AlRu4Ta3(11-20) surface in R-3m, 8.7 Å film; hybrid DFT (HSE06); calculated bandgap: 0.00 eV
Pd4SrSi4 in I4/m; HISS; calculated bandgap: 0.00 eV
platinum(110) surface in I4/mmm, 16.6 Å film; hybrid DFT (HSE06); calculated bandgap: 0.00 eV; vs experimental value: bulk Pt (phase not stated): band gap = 0 eV (a metal, no gap)
MnNb8(100) surface in I4/mmm, 14.5 Å film; DFT (PBEsol); calculated bandgap: 0.00 eV
A15 RuCr3 in Pm-3n; optB88-vdW; calculated bandgap: 0.00 eV; vs experimental value: band gap = 0 eV (Cr3Si type, a metal, no gap)
Ni3Ir(110) surface in P4/mmm, 7.3 Å film; DFT (PBEsol); calculated bandgap: 0.00 eV
SnPd3Mg2(10-10) surface in P-3m1, 15.6 Å film; DFT (PBEsol); calculated bandgap: 0.00 eV
InAu2Y, slab model of the (11-20) surface, about 9 Å thick (on the ordered crystal's own axes), with Pt for the outermost Au; BEEF-vdW; calculated bandgap: 0.00 eV
CuPS3 in C2/m; PBE0-1/3; calculated bandgap: 3.25 eV; vs experimental value: CuPS3 (P42/mnm): band gap = 2.2 eV (298 K, UV-vis diffuse reflectance)
α-cobalt metal(0001) surface in P6_3/mmc, 13.9 Å film; DFT (r2SCAN); calculated bandgap: 0.00 eV; vs experimental value: bulk Co (P63/mmc): band gap = 0 eV (a metal, no gap)
Au4MgCa2Sr(10-10) surface in R-3m, 4.3 Å film; r2SCAN+D3(BJ)-ATM; calculated bandgap: 0.00 eV
Cu4Ni5Co in P4/mmm; hybrid DFT (HSE06); calculated bandgap: 0.00 eV